| compound | symmetry | method | volume [Å³/atom] | measured |
|---|---|---|---|---|
| TlCuZrS3 | Cmcm | PBE | 22.1 | - |
| K2MgTiSe4 | Fddd | PBE | 32.3 | - |
| ScAuGa | Pnma | r²SCAN | 18.3 | - |
| Cs2NaCmCl6 | Fm-3m | r²SCAN | 32.1 | - |
| Li2FeSiO4 | Pmn21 | PBE | 10.6 | volume 10.44 Å³/atom (diffraction) |
| Cs2GeRnF6 | I4/mmm | r2SCAN+rVV10 | 22.1 | - |
| HgHfF6 | P-31c | HSE06 | 18.3 | - |
| NaCd4Bi3 | R-3m | PBE | 31.8 | - |
| Th3RuPt2Al3 | P-62m | r²SCAN | 21.0 | - |
| NaLiSb2O6 | P-31m | HSE06 | 13.2 | - |
| MgBe2F6 | C2 | HSE06 | 13.9 | - |
| Ti2Ni3Sn2 | R3m | r²SCAN | 15.4 | - |
| Li5BiI4 | P21/m | r2SCAN+D4 | 31.8 | - |
| Y2Mn3Ru | P63/mmc | r²SCAN | 18.8 | - |
| TiNbOsB2 | Pnnm | r²SCAN | 11.5 | - |
| LuIrBi | F-43m | PBE | 24.3 | - |
| AgInS2 | R32 | PBE | 31.3 | AgInS2 (R-3m): volume 19.76 Å³/atom (diffraction) |
| ZrSe2 | Pnnm | PBE | 26.0 | - |
| LiSi2BO6 | C2 | r2SCAN+rVV10 | 10.3 | LiSi2BO6 (P21): volume 11.12 Å³/atom (diffraction) |
| LiTiVO4 | Pmn21 | r2SCAN+U | 10.2 | - |
| Li3Fe3TiO8 | R-3m | r2SCAN+U | 9.9 | - |
| CeMnAsO | P4/nmm | r²SCAN | 18.5 | - |
| Cr2Fe3Ge2 | R3m | PBE | 12.4 | - |
| AcBC2N2 | P-1 | r²SCAN | 15.7 | - |
| FeBe3 | I4/mmm | r²SCAN | 8.5 | - |
| CsLiHfF6 | P312 | HSE06 | 19.1 | - |
| Li2CrO3 | P2/c | r2SCAN+U | 9.6 | - |
| O3-KCrS2 | - | PBE | 20.6 | volume 19.99 Å³/atom (diffraction) |
| BaV2ReO8 | P-3m1 | r²SCAN | 15.9 | - |
| LuBiGeWO8 | I-4 | HSE06 | 12.2 | - |
| monoclinic CuF2 | - | PBEsol | 11.5 | volume 11.57 Å³/atom (diffraction) |
| FeOF | Pmn21 | r²SCAN | 10.9 | - |